Crystal, Symmetry, System, experiment, Method, Remark, Theoretical direct band gap [eV]
GaAlO3 (gallium aluminum oxide), "R-3, #148", "(10-11) face, 8.1 Å thin film", "GaAlO3 (alloy, R-3c): band gap 6.45 eV (film, XPS energy-loss onset)", DFT (PBE), -, 2.623
WSTe, "P63mc, #186", -, -, HSE06@PBE, -, 2.010
(010)-oriented ordered In0.2Ga0.6Al0.2As surface, "Cm, #8", 6.2 Å thin film, -, DFT (PBE), -, 0.684
(11-20)-oriented ordered Ba0.5Ca0.5F2 surface, "R-3m, #166", 8.3 Å thin film, -, PBE0@PBE, -, 8.205
Bi2S3, R-3m, "sheet, 1 layer", Bi2S3 (Pnma): smallest direct gap 1.7 eV (electrodeposited film), LDA+SOC, -, 1.110
(010)-oriented ordered Sn0.5Si0.5O2 surface, "Cmmm, #65", 6.4 Å thin film, -, PW91, -, 1.631
BiSbSe2Te, R3m, "sheet, 1 layer", "bulk BiSbSe2Te (tetradymite solid solution, R-3m): band gap 0.3 eV (77 K, scanning tunneling spectroscopy)", HSE06@PBE, -, 1.804
(001)-oriented orthorhombic strontium zirconium trioxide surface, "Pnma, #62", 8.6 Å thin film, -, WC, -, 3.517
zincblende cadmium monoxide, -, -, "CdO (Fm-3m): smallest direct gap 2.22 eV (polycrystal, optical, degenerate n-type, annealed at 800 C, Burstein-shifted, photocurrent spectroscopy)", hybrid DFT (HSE06), -, 0.989
HfSnO4 (hafnium tin oxide), "Cmmm, #65", "(010) face, 13.6 Å thin film", -, HSE06@PBE, -, 3.721
Pb3SSeTe, I4mm, "(100) surface, 8.7 Å film", -, HSE06@PBE, -, 1.298
Al3N2P, Imm2, "(100) surface, 10.0 Å film", -, DFT (PBE), -, 1.791
AlIn3Se4, P1, -, -, r²SCAN+D4, -, 1.892
rutile GeO2, P42/mnm, "(100) surface, 8.9 Å film", "bulk GeO2 (rutile, P42/mnm): band gap 4.6 eV (single crystal, spectroscopic ellipsometry)", hybrid DFT (HSE06), -, 3.985
chalcopyrite CuGaSe2, I-42d, -, "band gap 1.67 eV (chalcopyrite, direct)", DFT (PBEsol), doubtful: the gap is so narrow that the bands may be crossed or inverted, 0.122
LiMgAs (lithium magnesium arsenide), "P4/nmm, #129", "(100) face, 7.9 Å thin film", -, DFT (PBEsol), doubtful: the gap is so narrow that the bands may be crossed or inverted, 0.099
(11-20)-oriented ordered Sn0.25Si0.25Ge0.5 surface, "R3m, #160", 6.2 Å layer with hydrogen surface passivation, -, DFT (PBEsol), -, 1.369
Sn2Pb3S2Se3, "R-3m, #166", -, -, HSEsol, -, 0.397
(110)-oriented chalcopyrite lithium indium ditelluride surface, -, 13.8 Å thin film, "bulk LiInTe2 (chalcopyrite, I-42d): band gap 1.46 eV", HSE06@PBE, -, 2.313
GaAl2P3 (gallium aluminum phosphide), "Imm2, #44", "(010) face, 11.6 Å thin film", -, HSE06@PBE, -, 2.517
ordered Mg0.5Cd0.5S, "P4/mmm, #123", -, -, HSE06@PBE, -, 2.482
(11-20)-oriented ordered SrClBr0.5I0.5 surface, "R3m, #160", 4.8 Å thin film, -, HSE06@PBE, -, 5.067
2H-molybdenum(IV) telluride, -, "free-standing 2D crystal, 3L", bulk MoTe2 (P63/mmc): smallest direct gap 1.03 eV (room-temperature photoluminescence), DFT (LDA), -, 1.148
(100)-oriented CdBaPF surface, "P4/nmm, #129", 8.7 Å thin film, -, PBE+D3(BJ), -, 1.143
ordered Hf0.5Ti0.5O2, "I-4m2, #119", -, -, PBEsol+U, -, 2.878
InS (indium(II) sulfide), "P-6m2, #187", "free-standing 2D crystal, 4L", "bulk InS (Pnnm): smallest direct gap 2.45 eV (single crystal, 290 K, electroreflectance)", HSE06+D3(BJ), -, 1.910
Cd2ZnS2Se, Imm2, "(100) surface, 4.1 Å film", -, DFT (PBEsol), -, 2.185
(11-20)-oriented ordered Hg0.5Zn0.5O surface, "P3m1, #156", 5.0 Å thin film, -, DFT (PBEsol), -, 1.634
(11-20)-oriented GeSi2 surface, "P3m1, #156", 7.8 Å layer with hydrogen surface passivation, -, HSEsol, -, 1.813
(11-20)-oriented ordered Hg0.5Zn0.5Se0.5Te0.25S0.25 surface, "R3m, #160", 10.7 Å thin film, -, hybrid DFT (HSE06), -, 1.589
GaScO3, P3m1, -, -, r²SCAN+rVV10, -, 2.220
RuS2 (ruthenium(IV) sulfide), "Pnnm, #58", -, RuS2 (Pa-3): smallest direct gap 1.85 eV, hybrid DFT (HSE06), -, 2.192